Simulation summary

compound & space group & system & method & atomic volume [A^3/atom] & observed \\
\hline
ordered Sn$_{0.5}$Ge$_{0.5}$ & Imm2 & - & rev-vdW-DF2 & 30.5 & - \\
3R-TaS2 & R3m & -2% biaxial strain in the (0001) plane & rVV10 & 19.3 & unstrained TaS2 (Fmm2): volume = 35.06 Å³/atom (diffraction) \\
CsRbPdH$_2$ & R3m & - & HSE & 31.5 & - \\
K$_3$Cu$_3$As$_2$ & R-3m & - & r2SCAN+rVV10 & 23.8 & - \\